Calculated properties

Boltzmann equation in the hybrid HSE06 predicts that ordered CsW₁.₅Mo₁.₅Se₃ [P6̄] (temperature: 300) has an orientationally averaged κph at T = 300 K from the BTE with HSE06 force constants of 2.32 W m-1 K-1, a lowest principal lattice thermal conductivity (LTC) at 300 K from an HSE06 phonon BTE calculation of 0.39 W m-1 K-1, a κph anisotropy ratio (max/min, 300 K, HSE06-BTE) of 16.07, a mean frequency-normalised phonon linewidth at 300 K from HSE06 Boltzmann transport of 1.37 % and a relative coherence contribution to the lattice thermal conductivity at 300 K (BTE, HSE06) of 2.54 %. Boltzmann equation in the hybrid HSE06 gives Si₃As₄ [P2₁/m] (temperature: 300) an orientationally averaged κph at T = 300 K from the BTE with HSE06 force constants of 14.66 W m-1 K-1, a smallest principal value of the lattice thermal conductivity tensor at 300 K (HSE06) of 1.81 W m-1 K-1, a maximum-to-minimum directional phonon thermal conductivity ratio at 300 K from HSE06 of 18.1, a mean fractional phonon linewidth ⟨Γ/ω⟩ at T = 300 K from HSE06 of 0.3 % and a relative coherence contribution to the lattice thermal conductivity at 300 K (BTE, HSE06) of 0.52 %. Boltzmann equation in the hybrid HSE06 gives LiIrMo₃O₈ [P6₃mc] (temperature: 300) an orientationally averaged κph at T = 300 K from the BTE with HSE06 force constants of 28.91 W m-1 K-1, a lowest principal lattice thermal conductivity (LTC) at 300 K from an HSE06 phonon BTE calculation of 23.68 W m-1 K-1, a κph anisotropy ratio (max/min, 300 K, HSE06-BTE) of 1.33, a mean frequency-normalised phonon linewidth at 300 K from HSE06 Boltzmann transport of 0.42 % and a relative coherence contribution to the lattice thermal conductivity at 300 K (BTE, HSE06) of 0.81 %. Boltzmann equation in the hybrid HSE06 gives lithium metaborate [Pna2₁] (temperature: 300) an orientationally averaged κph at T = 300 K from the BTE with HSE06 force constants of 37.02 W m-1 K-1, a lowest principal lattice thermal conductivity (LTC) at 300 K from an HSE06 phonon BTE calculation of 33.31 W m-1 K-1, a κph anisotropy ratio (max/min, 300 K, HSE06-BTE) of 1.17, a mean frequency-normalised phonon linewidth at 300 K from HSE06 Boltzmann transport of 0.60 % and a relative coherence contribution to the lattice thermal conductivity at 300 K (BTE, HSE06) of 1.00 %. Boltzmann equation in the hybrid HSE06 predicts that LaCu₂CmO₄ [R3̄m] (temperature: 300, grain: 50) (remark: without scattering by spins) has an orientationally averaged κph at T = 300 K from the BTE with HSE06 force constants of 10.65 W m-1 K-1, a lowest principal lattice thermal conductivity (LTC) at 300 K from an HSE06 phonon BTE calculation of 9.17 W m-1 K-1, a κph anisotropy ratio (max/min, 300 K, HSE06-BTE) of 1.48 and an isotropically averaged κph for 50 nm grains at 300 K at the HSE06 level of 4 W m-1 K-1. Boltzmann equation in the hybrid HSE06 gives delafossite CuRhO2 [R-3m] (temperature: 300) an orientationally averaged κph at T = 300 K from the BTE with HSE06 force constants of 108.53 W m-1 K-1, a lowest principal lattice thermal conductivity (LTC) at 300 K from an HSE06 phonon BTE calculation of 99.42 W m-1 K-1, a κph anisotropy ratio (max/min, 300 K, HSE06-BTE) of 1.14, a mean frequency-normalised phonon linewidth at 300 K from HSE06 Boltzmann transport of 0.33 % and a relative coherence contribution to the lattice thermal conductivity at 300 K (BTE, HSE06) of 0.07 %. Boltzmann equation in the hybrid HSE06 predicts that cristobalite-type boron phosphate (temperature: 300) has an orientationally averaged κph at T = 300 K from the BTE with HSE06 force constants of 49.59 W m-1 K-1, a lowest principal lattice thermal conductivity (LTC) at 300 K from an HSE06 phonon BTE calculation of 43.59 W m-1 K-1, a κph anisotropy ratio (max/min, 300 K, HSE06-BTE) of 1.21, a mean frequency-normalised phonon linewidth at 300 K from HSE06 Boltzmann transport of 0.70 % and a relative coherence contribution to the lattice thermal conductivity at 300 K (BTE, HSE06) of 0.00 %. Boltzmann equation in the hybrid HSE06 gives ZnBe4Te4Se [R3m] (temperature: 300) an orientationally averaged κph at T = 300 K from the BTE with HSE06 force constants of 30.55 W m-1 K-1, a lowest principal lattice thermal conductivity (LTC) at 300 K from an HSE06 phonon BTE calculation of 18.88 W m-1 K-1, a κph anisotropy ratio (max/min, 300 K, HSE06-BTE) of 1.93, a mean frequency-normalised phonon linewidth at 300 K from HSE06 Boltzmann transport of 0.40 % and a relative coherence contribution to the lattice thermal conductivity at 300 K (BTE, HSE06) of 0.00 %. Boltzmann equation in the hybrid HSE06 predicts that TaNbO4 [C2/m] (temperature: 300) has an orientationally averaged κph at T = 300 K from the BTE with HSE06 force constants of 11.57 W m-1 K-1, a lowest principal lattice thermal conductivity (LTC) at 300 K from an HSE06 phonon BTE calculation of 9.16 W m-1 K-1, a κph anisotropy ratio (max/min, 300 K, HSE06-BTE) of 1.67, a mean frequency-normalised phonon linewidth at 300 K from HSE06 Boltzmann transport of 1.12 % and a relative coherence contribution to the lattice thermal conductivity at 300 K (BTE, HSE06) of 1.88 %. When MgSiN2 (Pna21) is measured, the thermal conductivity is 23 W/(m K) (polycrystal, 300 K). Boltzmann equation in the hybrid HSE06 predicts that chalcopyrite magnesium silicon nitride (temperature: 300) has an orientationally averaged κph at T = 300 K from the BTE with HSE06 force constants of 63.10 W m-1 K-1, a smallest principal value of the lattice thermal conductivity tensor at 300 K (HSE06) of 57.8 W m-1 K-1, a κph anisotropy ratio (max/min, 300 K, HSE06-BTE) of 1.14, a mean frequency-normalised phonon linewidth at 300 K from HSE06 Boltzmann transport of 0.37 % and a relative coherence contribution to the lattice thermal conductivity at 300 K (BTE, HSE06) of 0.55 %. Boltzmann equation in the hybrid HSE06 gives SrLaY₃Ge₃O₁₃ [P6₃] (temperature: 300) an orientationally averaged κph at T = 300 K from the BTE with HSE06 force constants of 1.28 W m-1 K-1, a lowest principal lattice thermal conductivity (LTC) at 300 K from an HSE06 phonon BTE calculation of 1.17 W m-1 K-1, a κph anisotropy ratio (max/min, 300 K, HSE06-BTE) of 1.28, a mean fractional phonon linewidth ⟨Γ/ω⟩ at T = 300 K from HSE06 of 4.2 % and a relative coherence contribution to the lattice thermal conductivity at 300 K (BTE, HSE06) of 48.04 %. Boltzmann equation in the hybrid HSE06 gives CuCdGe₃As₅ [P1] (temperature: 300) (remark: k-mesh untested) an orientationally averaged κph at T = 300 K from the BTE with HSE06 force constants of 7.98 W m-1 K-1, a lowest principal lattice thermal conductivity (LTC) at 300 K from an HSE06 phonon BTE calculation of 7.56 W m-1 K-1 and a κph anisotropy ratio (max/min, 300 K, HSE06-BTE) of 1.12. In experiments on WS2 (P63/mmc), the thermal conductivity is 53 W/(m K) (bilayer). Boltzmann equation in the hybrid HSE06+D3 gives 2H-WS2 [P63/mmc] (temperature: 300) an orientationally averaged κph at T = 300 K from the BTE with HSE06 force constants of 151.01 W m-1 K-1, a lowest principal lattice thermal conductivity (LTC) at 300 K from an HSE06 phonon BTE calculation of 7.91 W m-1 K-1, a κph anisotropy ratio (max/min, 300 K, HSE06-BTE) of 28.14, a mean frequency-normalised phonon linewidth at 300 K from HSE06 Boltzmann transport of 0.11 % and a relative coherence contribution to the lattice thermal conductivity at 300 K (BTE, HSE06) of 0.02 %. Boltzmann equation in the hybrid HSE06 predicts that MgCoAlO4 [P4122] (temperature: 300) has an orientationally averaged κph at T = 300 K from the BTE with HSE06 force constants of 44.63 W m-1 K-1, a smallest principal value of the lattice thermal conductivity tensor at 300 K (HSE06) of 43.6 W m-1 K-1, a κph anisotropy ratio (max/min, 300 K, HSE06-BTE) of 1.07, a mean frequency-normalised phonon linewidth at 300 K from HSE06 Boltzmann transport of 0.48 % and a relative coherence contribution to the lattice thermal conductivity at 300 K (BTE, HSE06) of 1.34 %. Boltzmann equation in the hybrid HSE06 gives TbY₃O₆ [Ia3̄] (temperature: 300) an orientationally averaged κph at T = 300 K from the BTE with HSE06 force constants of 10.28 W m-1 K-1, a smallest principal value of the lattice thermal conductivity tensor at 300 K (HSE06) of 10.3 W m-1 K-1, a κph anisotropy ratio (max/min, 300 K, HSE06-BTE) of 1.00, a mean frequency-normalised phonon linewidth at 300 K from HSE06 Boltzmann transport of 1.50 % and a relative coherence contribution to the lattice thermal conductivity at 300 K (BTE, HSE06) of 7.00 %. Boltzmann equation in the hybrid HSE06 gives Y₇ScO₁₂ [R3̄] (temperature: 300) an orientationally averaged κph at T = 300 K from the BTE with HSE06 force constants of 12.34 W m-1 K-1, a smallest principal value of the lattice thermal conductivity tensor at 300 K (HSE06) of 11.1 W m-1 K-1, a κph anisotropy ratio (max/min, 300 K, HSE06-BTE) of 1.17, a mean frequency-normalised phonon linewidth at 300 K from HSE06 Boltzmann transport of 1.46 % and a relative coherence contribution to the lattice thermal conductivity at 300 K (BTE, HSE06) of 4.17 %. Boltzmann equation in the hybrid HSE06 predicts that Zn₇O₆S [P2₁] (temperature: 300) has an orientationally averaged κph at T = 300 K from the BTE with HSE06 force constants of 18.99 W m-1 K-1, a mean frequency-normalised phonon linewidth at 300 K from HSE06 Boltzmann transport of 1.17 % and a relative coherence contribution to the lattice thermal conductivity at 300 K (BTE, HSE06) of 2.75 %. Boltzmann equation in the hybrid HSE06 predicts that SrPtO₃ [Cmcm] (temperature: 300) has an orientationally averaged κph at T = 300 K from the BTE with HSE06 force constants of 28.56 W m-1 K-1, a smallest principal value of the lattice thermal conductivity tensor at 300 K (HSE06) of 12.79 W m-1 K-1, a maximum-to-minimum directional phonon thermal conductivity ratio at 300 K from HSE06 of 3.9, a mean fractional phonon linewidth ⟨Γ/ω⟩ at T = 300 K from HSE06 of 0.7 % and a relative coherence contribution to the lattice thermal conductivity at 300 K (BTE, HSE06) of 0.55 %. Boltzmann equation in the hybrid HSE06 gives nickel(III) oxide [C2/m] (temperature: 300) (remark: without scattering by spins) an orientationally averaged κph at T = 300 K from the BTE with HSE06 force constants of 23.34 W m-1 K-1, a lowest principal lattice thermal conductivity (LTC) at 300 K from an HSE06 phonon BTE calculation of 8.00 W m-1 K-1 and a κph anisotropy ratio (max/min, 300 K, HSE06-BTE) of 5.11. Boltzmann equation in the hybrid HSE06 gives AlV₃O₆F₂ [Pmma] (temperature: 300) (remark: without scattering by spins) an orientationally averaged κph at T = 300 K from the BTE with HSE06 force constants of 18.55 W m-1 K-1, a smallest principal value of the lattice thermal conductivity tensor at 300 K (HSE06) of 3.51 W m-1 K-1 and a maximum-to-minimum directional phonon thermal conductivity ratio at 300 K from HSE06 of 9. Boltzmann equation in the hybrid HSE06 predicts that zircon-type NbBO₄ (temperature: 300) has an orientationally averaged κph at T = 300 K from the BTE with HSE06 force constants of 40.49 W m-1 K-1, a smallest principal value of the lattice thermal conductivity tensor at 300 K (HSE06) of 36.0 W m-1 K-1, a κph anisotropy ratio (max/min, 300 K, HSE06-BTE) of 1.37, a mean frequency-normalised phonon linewidth at 300 K from HSE06 Boltzmann transport of 0.62 % and a relative coherence contribution to the lattice thermal conductivity at 300 K (BTE, HSE06) of 1.27 %. Boltzmann equation in the hybrid HSE06 predicts that NdVO4 [P21/c] (temperature: 300) has an orientationally averaged κph at T = 300 K from the BTE with HSE06 force constants of 2.09 W m-1 K-1, a lowest principal lattice thermal conductivity (LTC) at 300 K from an HSE06 phonon BTE calculation of 1.87 W m-1 K-1, a κph anisotropy ratio (max/min, 300 K, HSE06-BTE) of 1.20, a mean frequency-normalised phonon linewidth at 300 K from HSE06 Boltzmann transport of 3.31 % and a relative coherence contribution to the lattice thermal conductivity at 300 K (BTE, HSE06) of 21.31 %. Boltzmann equation in the hybrid HSE06 gives Be₂BPN₄ [I4̄] (temperature: 300) an orientationally averaged κph at T = 300 K from the BTE with HSE06 force constants of 287.74 W m-1 K-1, a lowest principal lattice thermal conductivity (LTC) at 300 K from an HSE06 phonon BTE calculation of 274.29 W m-1 K-1, a κph anisotropy ratio (max/min, 300 K, HSE06-BTE) of 1.15, a mean frequency-normalised phonon linewidth at 300 K from HSE06 Boltzmann transport of 0.10 % and a relative coherence contribution to the lattice thermal conductivity at 300 K (BTE, HSE06) of 0.03 %. Boltzmann equation in the hybrid HSE06 predicts that CsRb₅BaSi₈O₂₀ [Pm] (temperature: 300) has an orientationally averaged κph at T = 300 K from the BTE with HSE06 force constants of 0.47 W m-1 K-1, a lowest principal lattice thermal conductivity (LTC) at 300 K from an HSE06 phonon BTE calculation of 0.43 W m-1 K-1, a κph anisotropy ratio (max/min, 300 K, HSE06-BTE) of 1.21, a mean frequency-normalised phonon linewidth at 300 K from HSE06 Boltzmann transport of 7.80 % and a relative coherence contribution to the lattice thermal conductivity at 300 K (BTE, HSE06) of 64.00 %.